Computed values

crystal; space group; system; method; result; experiment
ZrPt2Se6; P-3m1; uniaxially strained by -1% along [1-100]; PBE+D3(BJ); "cell length a 3.717 Å; unit-cell parameter c 15.95 Å; crystallographic density D_x 8.258 g/cm^3; average nearest-neighbor distance ⟨d_NN⟩ 2.568 Å; shortest Se–neighbor distance in the first coordination shell 2.506 Å; maximum distance from Se to its first-shell neighbors 2.693 Å"; -
Zn3SSeTe; P3m1; -1.5% (0001) biaxial strain; PBE; "cell length a 4.036 Å; unit-cell parameter c 10.13 Å; crystallographic density D_x 5.054 g/cm^3; average nearest-neighbor distance ⟨d_NN⟩ 2.442 Å; shortest Zn–neighbor distance in the first coordination shell 2.342 Å; maximum distance from Zn to its first-shell neighbors 2.656 Å"; -
InS; -; 2D sheet; r2SCAN; "cell length a 3.918 Å; b-axis length 11.01 Å; average nearest-neighbor distance ⟨d_NN⟩ 2.528 Å; vertical height h between the lowest and highest atoms 3.098 Å; shortest S–neighbor distance in the first coordination shell 2.528 Å; maximum distance from S to its first-shell neighbors 2.584 Å"; -
HfCr12Al3; P4/mmm; -; PBE; "cell length a 4.219 Å; unit-cell parameter c 12.10 Å"; -
HfTi3Ge2Si6; P2; at 12 GPa; PBE; "cell length a 4.797 Å; b-axis length 8.204 Å; unit-cell parameter c 4.911 Å; crystallographic density D_x 6.258 g/cm^3; average nearest-neighbor distance ⟨d_NN⟩ 2.539 Å; shortest Si–neighbor distance in the first coordination shell 2.523 Å"; -
ScInAl2N4; Pm; uniaxially strained by +1.2% along [010]; PBE; "cell length a 5.181 Å; b-axis length 3.354 Å; unit-cell parameter c 5.894 Å; crystallographic density D_x 4.374 g/cm^3; average nearest-neighbor distance ⟨d_NN⟩ 1.958 Å; shortest N–neighbor distance in the first coordination shell 1.890 Å"; -
fcc Li; -; +1% (111) biaxial strain; PBEsol; "cell length a 4.346 Å; crystallographic density D_x 0.562 g/cm^3; average nearest-neighbor distance ⟨d_NN⟩ 3.060 Å; shortest Li–neighbor distance in the first coordination shell 3.060 Å; maximum distance from Li to its first-shell neighbors 3.086 Å; out-of-plane strain normal to (111) -0.310 %"; "unstrained Li (ccp, Fm-3m): density 0.5445 g/cm³ (78 K); unstrained Li (fcc A1, Fm-3m): a = 4.4 Å (cold-worked at 78 K)"
BaCd2CSe; P3m1; +2% biaxial strain in the (0001) plane; PBE; "cell length a 4.361 Å; unit-cell parameter c 7.594 Å; crystallographic density D_x 6.015 g/cm^3; average nearest-neighbor distance ⟨d_NN⟩ 2.614 Å; shortest Se–neighbor distance in the first coordination shell 2.872 Å; maximum distance from Se to its first-shell neighbors 2.872 Å"; -
LiCuVO4; Imma; -; PBEsol; "cell length a 5.638 Å; b-axis length 5.736 Å; unit-cell parameter c 8.711 Å; crystallographic density D_x 4.372 g/cm^3; average nearest-neighbor distance ⟨d_NN⟩ 1.806 Å; shortest O–neighbor distance in the first coordination shell 1.671 Å"; a = 5.648, b = 5.786, c = 8.694 Å (single crystal, 1.6 K, single-crystal neutron diffraction, on the paper's own axes)
LuNbO4; P-4m2; at 5 gigapascals; PBEsol; "cell length a 3.503 Å; crystallographic density D_x 8.683 g/cm^3; average nearest-neighbor distance ⟨d_NN⟩ 2.055 Å; shortest Nb–neighbor distance in the first coordination shell 2.000 Å; maximum distance from Nb to its first-shell neighbors 2.000 Å; volume change -2.477 %"; -
Hf4CoIr3Sb4; P-43m; uniaxially strained by +1.5% along [111]; r2SCAN; "cell length a 6.246 Å; crystallographic density D_x 12.52 g/cm^3; average nearest-neighbor distance ⟨d_NN⟩ 2.664 Å; shortest Ir–neighbor distance in the first coordination shell 2.704 Å; maximum distance from Ir to its first-shell neighbors 2.748 Å; mean transverse normal strain -0.420 %"; -
ordered Mg0.2Cd0.8Te; Imm2; +3.6% (010) biaxial strain; PBE; "cell length a 4.838 Å; b-axis length 22.66 Å; unit-cell parameter c 6.827 Å; crystallographic density D_x 4.933 g/cm^3; average nearest-neighbor distance ⟨d_NN⟩ 2.874 Å; shortest Cd–neighbor distance in the first coordination shell 2.887 Å"; -
Cr6Co6C; Fd-3m; -; PBE; cell length a 10.34 Å; -
Sn3CGe2; I-4m2; -; PBE; "cell length a 4.111 Å; unit-cell parameter c 17.71 Å; crystallographic density D_x 5.697 g/cm^3; average nearest-neighbor distance ⟨d_NN⟩ 2.490 Å; shortest Ge–neighbor distance in the first coordination shell 2.624 Å; maximum distance from Ge to its first-shell neighbors 2.633 Å"; -
AgAl; R-3m; -; PBEsol; "cell length a 2.920 Å; unit-cell parameter c 13.18 Å; crystallographic density D_x 6.903 g/cm^3; average nearest-neighbor distance ⟨d_NN⟩ 2.769 Å; shortest Ag–neighbor distance in the first coordination shell 2.769 Å; maximum distance from Ag to its first-shell neighbors 2.920 Å"; -
Ga3B3N5P; P3m1; -; PBE+D3(BJ); "cell length a 2.777 Å; unit-cell parameter c 17.37 Å; crystallographic density D_x 4.904 g/cm^3; average nearest-neighbor distance ⟨d_NN⟩ 1.737 Å"; -
SnSTe; P3m1; at 6 GPa; PBE+D3(BJ); "cell length a 3.789 Å; unit-cell parameter c 22.54 Å; crystallographic density D_x 6.599 g/cm^3; average nearest-neighbor distance ⟨d_NN⟩ 2.728 Å; shortest Te–neighbor distance in the first coordination shell 2.875 Å; maximum distance from Te to its first-shell neighbors 2.919 Å"; -
La2ScAl3O9; Cmmm; -; PBE; "cell length a 5.336 Å; b-axis length 15.94 Å; unit-cell parameter c 3.770 Å; crystallographic density D_x 5.674 g/cm^3; average nearest-neighbor distance ⟨d_NN⟩ 2.020 Å; shortest Sc–neighbor distance in the first coordination shell 2.528 Å"; -
Mo6Cu7; R-3m; +1% biaxial strain in the (0001) plane; PBEsol; "cell length a 4.822 Å; unit-cell parameter c 25.54 Å; crystallographic density D_x 9.889 g/cm^3; average nearest-neighbor distance ⟨d_NN⟩ 2.468 Å; shortest Mo–neighbor distance in the first coordination shell 2.354 Å; maximum distance from Mo to its first-shell neighbors 3.027 Å"; -
Hf3N2O3; Cmcm; -; PBEsol; "cell length a 4.022 Å; b-axis length 10.48 Å; unit-cell parameter c 10.49 Å; crystallographic density D_x 9.186 g/cm^3; average nearest-neighbor distance ⟨d_NN⟩ 2.083 Å; shortest O–neighbor distance in the first coordination shell 2.062 Å"; -
K2TaSbO6; P4/mmm; at 10 gigapascals; PBE; "cell length a 3.953 Å; unit-cell parameter c 7.868 Å; crystallographic density D_x 6.441 g/cm^3; average nearest-neighbor distance ⟨d_NN⟩ 2.132 Å; average Sb-site bond length (6 nearest neighbors) 1.971 Å"; -
TaMoS2Se2; P3m1; +1.5% (0001) biaxial strain; PBE+D3(BJ); "cell length a 3.336 Å; unit-cell parameter c 24.60 Å; crystallographic density D_x 6.989 g/cm^3; average nearest-neighbor distance ⟨d_NN⟩ 2.500 Å; shortest S–neighbor distance in the first coordination shell 2.434 Å; maximum distance from S to its first-shell neighbors 2.459 Å"; -
YGaN2; P-4m2; -1.5% uniaxial strain along [001]; PBE; "cell length a 3.521 Å; unit-cell parameter c 4.809 Å; crystallographic density D_x 5.198 g/cm^3; average nearest-neighbor distance ⟨d_NN⟩ 2.090 Å; shortest Ga–neighbor distance in the first coordination shell 2.043 Å; maximum distance from Ga to its first-shell neighbors 2.043 Å"; -
TiSn3S4Se4; Cm; uniaxially strained by -1.5% along [100]; r2SCAN; "cell length a 12.46 Å; b-axis length 7.614 Å; unit-cell parameter c 7.397 Å; crystallographic density D_x 4.776 g/cm^3; average nearest-neighbor distance ⟨d_NN⟩ 2.549 Å; shortest Ti–neighbor distance in the first coordination shell 2.392 Å"; -